First-principles data

Al2ZnSe4 [#166], biaxial ε_∥ = +1%, (0001) plane / HSE06+D3 / a-axis lattice constant 3.879 Å / c 38.57 Å / mass per unit volume 4.314 g/cm³ / mean nearest-neighbor separation 2.390 Å / shortest Al–X distance (X in the first shell) 2.293 Å / maximum distance from Al to its first-shell neighbors 2.471 Å [measured: unstrained Al2ZnSe4 (I-4): density 4.37 g/cm³ (direct experimental density, not x-ray)]
Cu7Rh [#225] / DFT-r2SCAN / a-axis lattice constant 7.233 Å / mass per unit volume 9.616 g/cm³ / mean nearest-neighbor separation 2.557 Å / shortest Rh–X distance (X in the first shell) 2.557 Å / maximum distance from Rh to its first-shell neighbors 2.557 Å
Pb2Sn2SeTe3 [#65], under 1 GPa / DFT-r2SCAN / a-axis lattice constant 8.953 Å / cell length b 12.63 Å / c 4.481 Å / mass per unit volume 7.301 g/cm³ / mean nearest-neighbor separation 3.121 Å / shortest Sn–X distance (X in the first shell) 3.105 Å
Cd4PbSe5 [#44], uniaxial [001] strain of -1.5% / DFT-HSE06 / a-axis lattice constant 4.402 Å / cell length b 22.82 Å / c 6.146 Å / mass per unit volume 5.658 g/cm³ / mean nearest-neighbor separation 2.686 Å / shortest Se–X distance (X in the first shell) 2.653 Å
Al4CuCoTi2 [#166] / DFT-r2SCAN / a-axis lattice constant 4.333 Å / c 20.72 Å / mass per unit volume 4.822 g/cm³ / mean nearest-neighbor separation 2.515 Å
BaCu4Se3 [Cmcm] / DFT-r2SCAN / a-axis lattice constant 4.106 Å / cell length b 15.09 Å / c 10.34 Å / mass per unit volume 6.514 g/cm³ / mean nearest-neighbor separation 2.523 Å
CS2 [P42/mnm], at 2 GPa / HSE06+D3 / a-axis lattice constant 4.947 Å / c 5.740 Å / mass per unit volume 1.800 g/cm³ / mean nearest-neighbor separation 1.538 Å / average S-site bond length (first coordination sphere) 1.538 Å [measured: CS2 (Cmce) at ambient pressure: density 1.554 g/cm³]
AgRbSiCl6 [#149], under 4 GPa / DFT-HSE06 / a-axis lattice constant 6.586 Å / c 5.991 Å / mass per unit volume 3.203 g/cm³ / mean nearest-neighbor separation 2.342 Å / shortest Si–X distance (X in the first shell) 2.193 Å / maximum distance from Si to its first-shell neighbors 2.193 Å
ZnNaSb [#129], biaxial ε_∥ = +3%, (001) plane / DFT-r2SCAN / a-axis lattice constant 4.554 Å / c 7.273 Å / mass per unit volume 4.626 g/cm³ / mean nearest-neighbor separation 2.925 Å / shortest Sb–X distance (X in the first shell) 2.788 Å / maximum distance from Sb to its first-shell neighbors 2.788 Å [measured: unstrained ZnNaSb (P4/nmm): a = 4.44, c = 7.49 Å (diffraction)]
SnNbHf2S8 [#10] / r2SCAN+D3(BJ) / a-axis lattice constant 5.867 Å / cell length b 3.561 Å / c 12.53 Å / mass per unit volume 5.236 g/cm³ / mean nearest-neighbor separation 2.507 Å / interaxial angle β in the conventional cell 90.04 degrees
CuLa4O7 [#12], uniaxial [100] strain of +0.8% / DFT-r2SCAN / a-axis lattice constant 13.45 Å / cell length b 4.035 Å / c 9.223 Å / mass per unit volume 6.673 g/cm³ / mean nearest-neighbor separation 2.199 Å / shortest O–X distance (X in the first shell) 1.912 Å
AgPtCa4 [#15], biaxial ε_∥ = +1.6%, (001) plane / DFT-r2SCAN / a-axis lattice constant 9.579 Å / cell length b 13.88 Å / c 6.713 Å / mass per unit volume 4.181 g/cm³ / mean nearest-neighbor separation 2.997 Å / shortest Pt–X distance (X in the first shell) 2.931 Å